cubic ScCo2Sn [Fm-3m, cubic], pressurized to 15 GPa by HSE06 (remark: doubtful) → cell volume per atom 14.1 Å^3/atom; vs measured: ScCo2Sn (Fm-3m) at ambient pressure: volume = 14.81 Å³/atom (diffraction)
orthorhombic Sc3Ni [Immm, orthorhombic] by HSE12s → cell volume per atom 20.5 Å^3/atom
tetragonal VGaRu2 [P4/mmm, tetragonal] by MACE-MPA-0 (machine-learned potential) → cell volume per atom 13.7 Å^3/atom
hexagonal Ca2Cu2NAs [P-6m2, hexagonal] by r2SCAN → cell volume per atom 16.8 Å^3/atom